DFT results

the study of a defect (r2SCAN+rVV10, against HSE06's band edges) predicts that Nb on Zr's site in Ga2ZrSe4 in P3m1 has an E_form (mid-gap Fermi level, growth conditions favoring the defect) of 0.63 eV. r²SCAN predicts that CuAu3 in Pm-3m has a volumetric mass density of 16.85 g cm⁻³, a formation energy with respect to competing phases of 13 meV per atom, an atomization energy per atom of 3.56 eV per atom and a total density of states (TDOS) at E_F of 0.27 per eV per atom. GGA-PBEsol gives the (100) facet of Al3Pt6Ge2Si in #4 a work function of 4.7 eV. r²SCAN gives LuMgScTiO6 in R-3 a volumetric mass density of 5.70 g cm⁻³, a formation energy with respect to competing phases of 83 meV per atom and an atomization energy per atom of 6.65 eV per atom. r²SCAN predicts that W6O17 in #10 has an average volume per atom of 14 Å3/atom. r²SCAN gives Ta3Li3O8 in #166 a volumetric mass density of 7.32 g cm⁻³, a formation energy with respect to competing phases of 163 meV per atom, an atomization energy per atom of 6.32 eV per atom and a total density of states (TDOS) at E_F of 0.27 per eV per atom. HSE predicts that Be2ZnO3 in #43 has an average volume per atom of 8 Å3/atom. a search for hops corrected in HSE06 (with a learned potential, which alone relaxed some or all structures) gives thallium lead trichloride in #62 (ion: Cl, by: vacancy, directions: 3) an E_m(V_Cl) for 3D percolation (HSE06) of 0.19 eV. r2SCAN+rVV10 predicts that Sn4Ni20CsTe8 in #65 (remark: the magnetic order is undecided) has a net magnetization of 0.1 μB/atom. r2SCAN+rVV10 gives the (100) facet of Ga6Mg4Se13 in #217 an ionisation energy of 5.9 eV. vdW-DF-cx predicts that CsSi3BP4 in #11 has a net magnetization of 0.0 μB/atom. HSE gives Hf13Zn14CuO42 in #1 a formation energy of -2.5 eV per atom. r2SCAN (on a learned potential's structures, which DFT didn't relax again where its forces were small, with any size correction from that potential's own relaxations) predicts that pseudowollastonite (calcium metasilicate) in #15 has a hydrogen interstitial migration energy along the most favorable pathway of 0.26 eV. r²SCAN predicts that Al3GaNi4 in #191 has a net magnetization of 0.0 μB/atom. r²SCAN gives GaCsPo2 in #15 a volumetric mass density of 5.93 g cm⁻³, a formation energy with respect to competing phases of -48 meV per atom and an atomization energy per atom of 2.68 eV per atom. r²SCAN gives V2TaC2 in #166 an average volume per atom of 11 Å3/atom. r²SCAN predicts that CoTe3 in Pnnm has a volumetric mass density of 7.47 g cm⁻³, a formation energy with respect to competing phases of 35 meV per atom, an atomization energy per atom of 2.97 eV per atom and a total density of states (TDOS) at E_F of 0.17 per eV per atom. HSE predicts that SnAu2MgO4 in #58 has a computed band gap of 1.4 eV. r2SCAN+rVV10 predicts that Al2SbP in #122 has a volumetric mass density of 3.52 g cm⁻³, a formation energy with respect to competing phases of 36 meV per atom and an atomization energy per atom of 3.90 eV per atom. r2SCAN+rVV10 predicts that Bi3Sn6Cu7 in #166 has a formation energy of 0.0 eV per atom. r²SCAN gives TiAlLaSrO6 in #100 a net magnetization of 0.0 μB/atom. r²SCAN gives Sc2MgN in P63/mmc a bulk modulus B of 79 GPa. r²SCAN predicts that the (111) surface of Au2TiAl in Fm-3m has an E_surf of 1.2 J/m2. r2SCAN+U gives SnTiO3 in #87 (remark: with spin-orbit coupling) a formation energy with respect to competing phases of 61 meV per atom. r²SCAN gives K8Sr8BiV7O32 in P1 (element: O) a formation energy of a surface O vacancy of -0.01 eV. r²SCAN gives Ni8La3CsGe8 in #123 a volumetric mass density of 6.99 g cm⁻³, a formation energy with respect to competing phases of 51 meV per atom, an atomization energy per atom of 4.59 eV per atom and a total density of states (TDOS) at E_F of 0.74 per eV per atom. HSE06, as a correction to r2SCAN+rVV10 gives the (0001) facet of Sb2P4O15 in #147 an IP_HSE06 of 11.21 eV and an electron affinity χ calculated with HSE06 of 7.67 eV. r²SCAN predicts that YAlO3 in Pnma has an optical dielectric constant calculated with r2SCAN of 3.84. In experiments on it, the electronic permittivity is 3.7 (orthorhombic distorted perovskite (Pbnm), single crystal, along c, 300 K, spectroscopic ellipsometry). r²SCAN gives Ti2Hf5Sc2N10 in #12 a formation energy of -2.0 eV per atom. r²SCAN gives HgCaRb2F6 in #11 a modulus of rigidity of 15 GPa and an elastic modulus (E) of 41 GPa. r2SCAN+rVV10 gives a neutral Sb vacancy in OsPt2Sb2As2Te2 in P21 (Sb-rich) an energy of formation of 3.6 eV. r2SCANh predicts that AgBa2Li2AsTe2 in #194 has a formation energy of -1.4 eV per atom.